Calculated properties

LaIr$_{2}$In$_{7}$ (No. 139), (103) facet by r²SCAN => E$_{vac}$ − E$_{F}$ 3.40 eV
IrSb3 (Im-3) by HSE06 => calculated E$_{g}$ 0.73 eV
Ti$_{3}$SnO$_{8}$ (No. 71) by an optimally tuned hybrid (PBE-based, with a spin-orbit correction) => calculated energy difference ΔE$_{g}$ between the smallest direct and fundamental band gaps using the optimally tuned (OT) hybrid 0.00 eV
beta-Ga$_{2}$O$_{3}$ (No. 12), no spin by r²SCAN+U => mass density 5.93 g cm⁻³ [measured: Ga2O3 (β, C2/m): density 5.88 g/cm³ (X-ray density)]
Mn$_{4}$Co$_{3}$ (No. 148), point defect Va$_{\mathrm{Co}}$[0] by r²SCAN => change in total supercell magnetisation on introducing a vacancy -1.74 μB
NaSr$_{2}$AlP$_{3}$ (No. 12) by the study of doping limits (r²SCAN+rVV10, against HSE06's band edges) => n-type dopability limit below the conduction-band minimum (CBM) 0.194 eV
AgTa2Te4 (Pm) by r²SCAN+rVV10 => K$_{0}$ 59 GPa
CoNiGa$_{2}$ (No. 123), no spin by r²SCAN => heat of formation -0.25 eV/atom
Ag2CdSiS4 (Pmn21) by G₀W₀@r²SCAN => calculated fundamental band gap from G₀W₀ 2.37 eV [measured: band gap 2.56 eV (powder, diffuse reflectance)]
In$_{7}$GaTe$_{4}$Se$_{16}$ (No. 82) by r²SCAN+rVV10 => magnetic moment per atom 0.00 μB/atom
Zr$_{8}$N$_{7}$ (No. 12), (221) facet by r²SCAN => E$_{vac}$ − E$_{F}$ 2.45 eV
RaErAuSe$_{3}$ (No. 63) by r²SCAN+rVV10 => heat of formation -1.71 eV/atom
LuBiO$_{2}$ (No. 166), (01$\bar{1}$8) facet by r²SCAN => surface energy 0.83 J m⁻²
Sc$_{4}$Bi$_{3}$Te (No. 65) by r²SCAN+rVV10 => modulus of rigidity 40 GPa, Young's modulus of elasticity 99 GPa
BiZrO4 (P-1), (01-1) surface by r²SCAN+rVV10 (remark: about 0.4 eV less on a face of like energy) => electron affinity (semilocal DFT) 4.83 eV, semilocal ionization energy 6.15 eV
Y$_{3}$BiRu$_{4}$O$_{14}$ (No. 166) by r²SCAN => atomic volume 12.1 Å³ per atom
wurtzite-stannite Cu$_{2}$CdSiSe$_{4}$ by HSE06 => calculated direct gap E$_{g}$^dir 1.62 eV
Zr$_{3}$TeCl$_{7}$ (No. 156) by r²SCAN+rVV10 => heat of formation -1.96 eV/atom
Ca$_{2}$BiCrO$_{6}$ (No. 14) by r²SCAN+U => mass density 5.97 g cm⁻³, energy relative to competing phases 79 meV per atom
Na$_{5}$TbMo$_{4}$O$_{16}$ (No. 88), (101) facet by r²SCAN => surface energy 0.52 J m⁻²
ZrVZn (No. 139) by r²SCAN+rVV10 => mass density 6.63 g cm⁻³, energy relative to competing phases 132 meV per atom, energy of cohesion 4.28 eV/atom, total density of states (TDOS) at E$_{F}$ 0.83 per eV per atom
Sr$_{2}$Pd$_{5}$As$_{3}$ (No. 72) by r²SCAN => heat of formation -0.78 eV/atom
Ti$_{6}$C$_{5}$ (No. 12) by r²SCAN => mass density 4.75 g cm⁻³, energy of cohesion 6.95 eV/atom, total density of states (TDOS) at E$_{F}$ 0.331 per eV per atom
ZnCN$_{2}$ (No. 122) by r²SCAN => self-trapped hole level depth 1.15 eV, E$_{ST}$ (hole) 0.07 eV
ErFeRu (No. 74) by r²SCAN => average formation energy E$_{f}$ for a vacancy set 2.41 eV
Nb$_{4}$V$_{2}$Si$_{5}$ (No. 72), (101) facet by r²SCAN => surface energy 2.31 J m⁻²
Zn$_{3}$BeTe$_{4}$ (No. 215) by r²SCAN+rVV10 => modulus of rigidity 28 GPa, Young's modulus of elasticity 72 GPa
BaPdIn$_{2}$Si (No. 107), (112) facet by r²SCAN => r2SCAN E$_{ads}$(H$_{2}$O, molecular) -0.63 eV
In$_{2}$TeS$_{5}$ (No. 1) by r²SCAN+rVV10 => modulus of rigidity 10 GPa, Young's modulus of elasticity 27 GPa
Hg$_{3}$Cd$_{8}$WTe$_{12}$ (No. 1) by r²SCAN+rVV10 (remark: the magnetic order is undecided) => magnetic moment per atom 0.00 μB/atom
FePdSb$_{6}$ (No. 12) by HSE06 => calculated E$_{g}$ 0.00 eV
α-GeSe by HSE06 => calculated direct gap E$_{g}$^dir 1.38 eV, calculated fundamental gap including spin–orbit effects 1.08 eV [measured: smallest direct gap 1.21 eV (orthorhombic layered, 300 K, photoreflectance), band gap 1.08 eV (powder, optical reflectance)]